Zr₃Ba₃O₆N₂ in #12 was studied in r2SCAN+rVV10, where its calculated density equals 6.20 g cm⁻³ and its cohesive energy of the solid equals 6.72 eV/atom.
Within r2SCAN0, Ba2BeF6 in I4/mmm is found to have a magnetic moment per atom of 0.00 μ_B/atom.
ZrTi2Sn in P42/mmc was studied in DFT (r2SCAN), where its calculated density equals 6.43 g cm⁻³, its cohesive energy of the solid equals 4.91 eV/atom and its Fermi-level density of states equals 0.70 per eV per atom.
InSBr in #11 was studied in DFT (r2SCAN), where its calculated density equals 4.51 g cm⁻³, its signed distance to the hull of all other phases (positive above) equals 30 meV atom⁻¹ and its cohesive energy of the solid equals 3.08 eV/atom.
Within DFT-PBE, Gd3CrS6 in C2/m is found to have a calculated density of 5.53 g cm⁻³, a signed distance to the hull of all other phases (positive above) of 51 meV atom⁻¹ and a cohesive energy of the solid of 5.06 eV/atom.
AcAs in #225 was studied in HSEsol, where its volume per atom equals 32.4 A^3/atom.
Within hybrid DFT (HSE06), Tl2CaSnTe4 in I-42m is found to have a magnetic moment per atom of 0.00 μ_B/atom.
PtFeMn₄ in #65 was studied in DFT (r2SCAN), where its volume per atom equals 13.8 A^3/atom.
quaternary Heusler SnNiCoMn was studied in DFT-PBE, where its magnetic moment per atom equals 1.28 μ_B/atom. In the lab, it shows a saturation moment per atom of 1.2 μB (5 K, magnetisation isotherm to 50 kOe).
NiScSb in #62 was studied in DFT-PBE, where its volume per atom equals 18.4 A^3/atom.
Within DFT (r2SCAN), o-HfO₂ in #29 (no spin) is found to have a calculated density of 10.47 g cm⁻³ and a cohesive energy of the solid of 7.80 eV/atom. In the lab, HfO2 (monoclinic, P21/c) shows a cohesive energy of 7.81 eV per atom (atomization enthalpy at 298 K, thermochemical cycle). In the lab, HfO2 (phase not stated) shows a density of 10.2 g/cm³.
Within DFT-PBE, Hf₂BiKO₆ in #26 is found to have a theoretical minimum direct band gap of 3.75 eV.
AlPt₂ in #62 was studied in DFT-PBE, where its magnetic moment per atom equals 0.00 μ_B/atom.
FeMnY₂O₆ in #14 was studied in r2SCAN+U, where its maximum altermagnetic splitting ΔE_max equals 0.33 eV and its stabilization energy of the best altermagnetic state over the best non-altermagnetic state equals 1.1 meV per magnetic atom.
BaNaH₃ in #221 was studied in hybrid DFT (HSE06), where its theoretical minimum direct band gap equals 3.70 eV.
ZnGaSbTe in Cm was studied in hybrid DFT (HSE06), where its theoretical electronic band gap equals 1.38 eV.